Simulation summary

PBE gives wüstite (ferrous oxide) (initial space group R3̄m) an electronic density of states near the Fermi level (within about 0.2 eV) of 0.635 states/eV per atom, a Fermi velocity averaged over the Fermi surface of 3.187 10⁵ m/s, a spin polarisation near the Fermi level of -95.99 % and a largest atomic spin magnetic moment of 3.585 μB. Measurements on it find an ordered moment of 4.03 μB (for Fe, for the composition Fe₀.₉₉O, at 8 K, by neutron diffraction, on a powder).
LDA gives Sn2AsI (R-3m) (at 1.5 GPa) (remark: doubtful) an electronic density of states near the Fermi level (within about 0.2 eV) of 0.137 states/eV per atom.
PBEsol predicts that As2 Co1 Si2 Zn1 (#160) has an electronic density of states near the Fermi level (within about 0.2 eV) of 0.465 states/eV per atom.
PBE gives Al1 Ir1 (#156) an electronic density of states near the Fermi level (within about 0.2 eV) of 0.519 states/eV per atom.
revTPSS gives Al7 Pt1 (#166) an electronic density of states near the Fermi level (within about 0.2 eV) of 0.364 states/eV per atom.
PBE gives TiWN (P31m) (-2.4% biaxial strain in the (0001) plane) an electronic density of states near the Fermi level (within about 0.2 eV) of 0.404 states/eV per atom, an elastic strain energy of 21.59 meV per atom and a direction-averaged in-plane stress σ_ip (positive for tension) of -11.96 GPa.
PBEsol gives C2 Mo3 N2 Zr1 (#164) (+3% biaxial (112̄0) strain at constant perpendicular cell length) an electronic density of states near the Fermi level (within about 0.2 eV) of 0.374 states/eV per atom, an elastic strain energy of 43.31 meV per atom and a direction-averaged in-plane stress σ_ip (positive for tension) of 20.39 GPa.
PBE predicts that C4 Hf1 Nb1 Ta2 (#65) (-1.5% strain applied along the [100] axis) has an electronic density of states near the Fermi level (within about 0.2 eV) of 0.317 states/eV per atom, an elastic strain energy of 3.810 meV per atom and a σ_uniaxial (tensile > 0) of -7.304 GPa.
PBE gives ordered Zn₃P₁.₅As₀.₅ (#166) an electronic density of states near the Fermi level (within about 0.2 eV) of 0.148 states/eV per atom.
r2SCAN+rVV10 predicts that Mn2 P2 Sr1 (#164) (remark: doubtful: it relaxed to a cell whose proportions differ from the given one's by over 8%) has an electronic density of states near the Fermi level (within about 0.2 eV) of 0.324 states/eV per atom, a spin polarisation near the Fermi level of -33.85 % and a largest atomic spin magnetic moment of 4.307 μB.
LDA predicts that zirconium diselenide (#194) (remark: doubtful) has an electronic density of states near the Fermi level (within about 0.2 eV) of 0.270 states/eV per atom.
PBE+SOC predicts that C1 Ge2 Hf2 Sn1 (#156) has an electronic density of states near the Fermi level (within about 0.2 eV) of 0.509 states/eV per atom.
PBEsol gives Hf1 N3 Zr2 (#139) (-0.8% strain applied along the [001] axis) an electronic density of states near the Fermi level (within about 0.2 eV) of 0.304 states/eV per atom, an elastic strain energy of 1.444 meV per atom and a σ_uniaxial (tensile > 0) of -4.663 GPa.
PBEsol predicts that ordered Si₀.₅Sn₀.₅ (#221) (remark: doubtful) has an electronic density of states near the Fermi level (within about 0.2 eV) of 0.530 states/eV per atom.
PBE predicts that Ge4SnC3 (P3m1) has an electronic density of states near the Fermi level (within about 0.2 eV) of 0.224 states/eV per atom.
AM05 predicts that V2W3C2N3 (Pm) (on the lattice of Nb2W3C2N3) has an electronic density of states near the Fermi level (within about 0.2 eV) of 0.227 states/eV per atom.